{"compound": "CuGeF6", "space_group": "No. 148", "method": "WC", "net magnetic moment [μB per atom]": 0.12}
{"compound": "Fe5RhNi2", "space_group": "No. 139", "system": "at the lattice parameters of Fe5RhPt2", "method": "PBEsol", "net magnetic moment [μB per atom]": 1.99}
{"compound": "CsCrS2O8", "space_group": "No. 147", "method": "PBEsol+U", "net magnetic moment [μB per atom]": 0.25, "experiment": "saturation moment per atom 0.25 μB (powder, 1.8 K, magnetisation against field)"}
{"compound": "FeB-type MnB", "space_group": "Pnma", "system": "spins up-up-down-down", "method": "LDA", "net magnetic moment [μB per atom]": 0.00, "experiment": "MnB (orthorhombic FeB-type, Pnma): saturation moment per atom 0.915 μB (ceramic, 5 K, SQUID magnetic hysteresis)"}
{"compound": "AgVS2", "space_group": "R3m", "system": "on the lattice of NaVS2", "method": "PBEsol", "net magnetic moment [μB per atom]": 0.50}
{"compound": "Eu4Sb2O", "space_group": "No. 139", "system": "+2.4% isotropic strain within the (001) plane", "method": "PBEsol+SOC", "net magnetic moment [μB per atom]": 3.97}
{"compound": "CoPt5Zn4", "space_group": "P4/mmm", "method": "r2SCAN+rVV10", "net magnetic moment [μB per atom]": 0.25}
{"compound": "WCo3", "space_group": "No. 166", "system": "at the lattice parameters of NbCo3", "method": "r2SCAN", "net magnetic moment [μB per atom]": 0.37}
{"compound": "MnNi2", "space_group": "Cmcm", "method": "PBEsol", "remark": "not the ground state; doubtful", "net magnetic moment [μB per atom]": 0.64}
{"compound": "CoAg4Cu3", "space_group": "No. 156", "system": "-1.5% isotropic strain within the (10-10) plane", "method": "PBEsol", "net magnetic moment [μB per atom]": 0.21}
{"compound": "GdPd2In3", "space_group": "P6/mmm", "method": "r2SCAN", "net magnetic moment [μB per atom]": 1.22}
{"compound": "Ca2MgRhO6", "space_group": "No. 148", "system": "-3.6% biaxial strain parallel to (0001), zero out-of-plane strain", "method": "OFR2", "remark": "not the ground state", "net magnetic moment [μB per atom]": 0.00}
{"compound": "RuAg2CuO4", "space_group": "No. 10", "method": "PBEsol", "net magnetic moment [μB per atom]": 0.15}
{"compound": "IrCo3Ru", "space_group": "No. 160", "method": "mBEEF", "net magnetic moment [μB per atom]": 1.31}
{"compound": "Re4Fe2PtNi3", "space_group": "No. 99", "method": "LDA", "net magnetic moment [μB per atom]": 0.40}
{"compound": "manganese tetraboride", "space_group": "No. 58", "method": "AM05", "net magnetic moment [μB per atom]": 0.10}
{"compound": "LaMnOTe2", "space_group": "No. 12", "method": "HSE06", "net magnetic moment [μB per atom]": 0.82}
{"compound": "UGa", "space_group": "P-6m2", "method": "HSE06", "remark": "doubtful", "net magnetic moment [μB per atom]": 1.09}
{"compound": "Fe4PdPtB4", "space_group": "No. 83", "system": "antiferromagnetic order between adjacent (001) planes", "method": "PBEsol", "net magnetic moment [μB per atom]": 0.00}
{"compound": "Au2Mn", "space_group": "I4/mmm", "method": "OFR2", "net magnetic moment [μB per atom]": 1.35, "experiment": "saturation moment per atom 1.16 μB (tetragonal, in a saturating field, field-induced ferromagnetic state, extrapolated to infinite field and 0 K, magnetization)"}
{"compound": "TiMoReS6", "space_group": "P3m1", "system": "at 1 GPa", "method": "HSE06", "net magnetic moment [μB per atom]": 0.07}
{"compound": "Fe5Co2Ni5", "space_group": "No. 12", "system": "strained +3.38% in shear between [010] and [001]", "method": "r2SCAN", "net magnetic moment [μB per atom]": 1.79}
{"compound": "Mn4CuC2As", "space_group": "No. 187", "system": "at the lattice parameters of Mn4AuC2As", "method": "r2SCAN", "net magnetic moment [μB per atom]": 1.31}
{"compound": "USn", "space_group": "No. 221", "method": "OFR2", "net magnetic moment [μB per atom]": 1.73}
{"compound": "Cr2Ru3Sn", "space_group": "No. 123", "method": "WC", "net magnetic moment [μB per atom]": 0.32}
{"compound": "CsMnOSe", "space_group": "No. 129", "system": "at the lattice parameters of TlMnOSe", "method": "PBEsol+U+SOC", "net magnetic moment [μB per atom]": 1.00}
{"compound": "Ba2ULi2S5", "space_group": "No. 12", "method": "r2SCAN", "net magnetic moment [μB per atom]": 0.20}
{"compound": "Co2Ni9As", "space_group": "P4/mmm", "system": "-2.4% biaxial strain in the (001) plane", "method": "PBEsol+SOC", "net magnetic moment [μB per atom]": 0.64}
{"compound": "CrGaSe3", "space_group": "P21/m", "system": "spins ferromagnetic", "method": "LDA", "net magnetic moment [μB per atom]": 0.60}
{"compound": "MnFe2MgN", "space_group": "No. 123", "system": "+2% biaxial strain parallel to (001), zero out-of-plane strain", "method": "sX-LDA", "net magnetic moment [μB per atom]": 2.12}
{"compound": "FeCo2Pt4Ni", "space_group": "P2/m", "method": "PBEsol", "net magnetic moment [μB per atom]": 1.08}
{"compound": "RbKMoCl4Br2", "space_group": "No. 5", "system": "+2.4% axial strain along [001] at fixed cross-section", "method": "HSE06", "net magnetic moment [μB per atom]": 0.22}